Calculated properties

## tetragonal Ba2OTe (#129)
PET-OMAD-S (machine-learned potential) results
volume: 31 Å³/atom
measured: volume 31.49 Å³/atom (200 K, diffraction)

## rhombohedral ordered In0.8Ga0.2As0.2Sb0.8 (#160)
r²SCAN results
volume: 33 Å³/atom

## hexagonal Al3CoGeSc3Si (#174)
TM results
volume: 16 Å³/atom

## orthorhombic C2Ge6PbSi7 (#44)
LDA results
volume: 18 Å³/atom

## SrAg2PbCl6 (R-3)
r²SCAN results
lattice constant a: 7.060 Å
lattice constant c: 20.38 Å
density: 4.095 g/cm³
mean distance to the nearest neighbour: 2.733 Å
shortest distance from Cl to its first shell of neighbours: 2.692 Å
longest distance from Cl to its first shell of neighbours: 2.900 Å

## tetragonal LaNiPdTi2 (#107)
LDA results
calculated band gap: 0.0 eV

## tetragonal ordered BeSe0.25Te0.75 (#115)
PBEsol results
bulk modulus: 64 GPa

## rhombohedral CdMgSe3Zn (#160)
SevenNet-l3i5+D3(BJ) (machine-learned potential) results
volume: 26 Å³/atom

## Ti3Ru2Ga (P4/mmm)
HSE06 results
density of states within about 0.2 eV of the Fermi level: 0.402 states/eV per atom

## tetragonal B7N5P2 (#119)
r²SCAN results
remark: doubtful
hole mass (harmonic mean over directions): 0.411 m_e

## TiMo3S6Te2 (P3m1), +1.5% biaxial strain in the (0001) plane
rVV10 results
lowest optical phonon at the zone centre (negative if imaginary): 15.31 cm⁻¹

## TiTa4 (R-3m), -2.4% biaxial strain in the (0001) plane
r2SCAN+SOC results
density of states within about 0.2 eV of the Fermi level: 1.474 states/eV per atom
energy relative to the unstrained cell: 18.54 meV/atom
mean in-plane stress, positive in tension: -7.171 GPa

## orthorhombic B4Ca2Co4NO (#65)
BEEF-vdW results
formation energy: -0.7 eV/atom

## tetragonal Cl4Cs2Yb (#139)
r²SCAN results
volume: 36 Å³/atom

## L21 AlCu2Ti, uniaxial [110] strain of +1.5%
HISS results
remark: without LO-TO splitting
highest zone-center phonon frequency: 309 cm-1

## rhombohedral BiInS2 (#160)
PBEsol results
mean electron effective mass: 0.22 m_e